First-principles data

PBEsol predicts that NiPtFe6 in P4/mmm, no. 123 has an atomic volume of 12 Å³ per atom.

rigid-ion Morse (force field) gives GdScO3 in Pnma (-1% biaxial strain in the (001) plane) an atomic volume of 13 Å³ per atom. Experimentally, unstrained GdScO3 (Pnma) has a volume of 12.47 Å³/atom (diffraction).

MACE-MPA-0+D3(BJ) (machine-learned potential) gives ordered K2Te0.75Se0.25 in Pm-3m, no. 221 an atomic volume of 42 Å³ per atom.

PBEsol gives HfBaS3 in P4mm, no. 99 an atomic volume of 24 Å³ per atom.

RPBE gives NbO2 in I41/amd, no. 141 (-0.5% biaxial strain in the (001) plane) an atomic volume of 12 Å³ per atom. Measurements on unstrained NbO2 (I41/a) find a volume of 11.69 Å³/atom (diffraction).

r2SCAN predicts that NbTiCa2O6 in P4/mmm, no. 123 has an atomic volume of 12 Å³ per atom.

RPBE gives ZrNb3Si4 in Pm an atomic volume of 16 Å³ per atom.

PBE gives Li2SbNbO6 in R-3, no. 148 (+0.75% uniaxial strain along [0001]) an atomic volume of 11 Å³ per atom.

PET-OMat-S (machine-learned potential) gives TaSbO5 in Pm, no. 6 (at 6 GPa) an atomic volume of 14 Å³ per atom.

PBE gives Ga2CuInO4 in P-6m2, no. 187 an atomic volume of 12 Å³ per atom.

PBEsol gives cubic BaF2 an atomic volume of 20 Å³ per atom. In experiments on it, the volume is 19.86 Å³/atom (diffraction).

SevenNet-l3i5 (machine-learned potential) predicts that SrSO3 in P21/m has an atomic volume of 15 Å³ per atom.